Li2IrTeSe5 (P21/c); HSE06; volume: 21.6 A^3/atom
rhombohedral Sb (R3̄m); r2SCAN+D4; volume: 33.1 A^3/atom [experimental value: Sb (Pm-3m): volume = 31.55 Å³/atom (diffraction)]
zinc-blende GaBi (F4̄3m); r2SCAN+rVV10; ρ_calc: 7.34 g/cc; cohesive energy per atom: 2.78 eV/atom; D(EF): 0.051 per eV per atom
monoclinic Co₂Mo₅N₈ (P2/m), double counting: fixed, bands: r2scan, kelvin: 600; r2SCAN+DMFT at 600 K with a fixed double counting, paramagnetic; paramagnetic DMFT band gap: 0.0 eV; largest long-time local moment (z component, paramagnetic DMFT): 0.83 μ_B; largest unscreened (instantaneous) local moment along one axis within DMFT: 1.76 μ_B
trigonal MgTe (P3̄m1); r2SCAN+rVV10; computed Eg^dir: 2.51 eV [experimental value: MgTe (F-43m): band gap = 3.67 eV (2 K)]
hexagonal U₂ZnGa₃ (P6₃/mmc); the RPA on the volume (on r2SCAN's orbitals); RPA equilibrium volume: 17.92 A^3/atom
monoclinic BiRu₂O₅ (P2₁); r2SCAN+rVV10; ρ_calc: 8.22 g/cc; signed distance to the hull of all other phases (positive above): 99 meV/atom; cohesive energy per atom: 4.91 eV/atom; D(EF): 0.18 per eV per atom
monoclinic SrCuScF₆ (C2/m); r2SCAN; volume: 13.8 A^3/atom
orthorhombic MgMnB₄ (Pbam); r2SCAN; ρ_calc: 3.90 g/cc; signed distance to the hull of all other phases (positive above): -5 meV/atom; cohesive energy per atom: 5.25 eV/atom; D(EF): 0.11 per eV per atom
tetragonal CuZn₂O₃ (P4̄m2); r2SCAN; volume: 11.5 A^3/atom
hexagonal Pt₂ZrSe₄ (P6₃/mmc); r2SCAN+rVV10; volume: 24.3 A^3/atom
tetragonal Ti₇Mn₈Sn₅ (I4/m); r2SCAN; formation enthalpy: -0.25 eV/atom
monoclinic PdRuMoO₆ (C2/c); r2SCAN; magnetic moment: 0.00 μ_B/atom
BaFe2(PO4)2 (P1); r2SCAN+U; maximum local magnetic moment: 3.47 μ_B; μ_0M_s: 0.00 T; energy by which FM order is favored over the best competing order: -8 meV per magnetic atom [experimental value: BaFe2(PO4)2 (R-3): ordered moment = 5 μB (for Fe, powder neutron diffraction)]
monoclinic GdIn₃O₆ (P2₁/c); r2SCAN (remark: the magnetic order is undecided); maximum local magnetic moment: 6.88 μ_B
triclinic La₂Fe₃Sn₅ (P1̄); r2SCAN; formation enthalpy: -0.42 eV/atom
rhombohedral KCrSe₂ (R3̄m); r2SCAN+rVV10 fit to orders; spin-wave bandwidth from exchange constants fitted to magnetic orderings: 75 meV; Weiss temperature θ from a fit to spin-configuration energies: 288 K; TC^MFA (total-energy mapping): 288 K
MnF3 (P212121); r2SCAN+U; ρ_calc: 3.71 g/cc; signed distance to the hull of all other phases (positive above): 77 meV/atom [experimental value: MnF3 (triclinic, distorted rhombohedral, P-1): density = 3.66 g/cm³ (powder, X-ray diffraction)]
monoclinic Ba₃Sn₃N₄ (C2); r2SCAN; maximum local magnetic moment: 0.22 μ_B; μ_0M_s: 0.00 T; absolute DOS spin polarization at EF: 0.00 %; energy by which FM order is favored over the best competing order: -25 meV per magnetic atom
triclinic MnZrGeN₃ (P1); r2SCAN; magnetic moment: 0.10 μ_B/atom
Zr12Nb3Ni15In10Bi5 (C2); revTPSS; magnetic moment: 0.00 μ_B/atom
monoclinic BaFeTe₃ (P2₁/c); r2SCAN; maximum local magnetic moment: 3.18 μ_B; μ_0M_s: 0.00 T; energy by which FM order is favored over the best competing order: -80 meV per magnetic atom
monoclinic YMo₅ (P2₁/c); r2SCAN; ρ_calc: 8.67 g/cc
orthorhombic Pb₂TiO₆ (Pbcn); r2SCAN+rVV10; volume: 12.3 A^3/atom
orthorhombic V₃CoNi₂Si₃ (Amm2); r2SCAN; volume: 12.1 A^3/atom
orthorhombic La₂Sn₂Te (Amm2); r2SCAN; volume: 32.1 A^3/atom
triclinic Y₄C₆N₂(N₂)₃(CN₂)₆ (P1); r2SCAN+rVV10; volume: 13.3 A^3/atom
CrMoN2 (P-1); r2SCAN; formation enthalpy: -0.65 eV/atom
Fe2VGa (Fm-3m); r2SCAN; bulk modulus K: 159 GPa
triclinic VZnC (P1); r2SCAN; ρ_calc: 6.18 g/cc; signed distance to the hull of all other phases (positive above): 89 meV/atom; cohesive energy per atom: 4.90 eV/atom; D(EF): 0.34 per eV per atom
WC-type VN; PBEsol+DMFT at 600 K; smaller of the magnetic-ion shares of the valence and conduction band edge states in DMFT, taken as 0 when no gap exists or a wide band sets it: 0.00 %
orthorhombic TaPtCu (Imm2); r2SCAN; magnetic moment: 0.00 μ_B/atom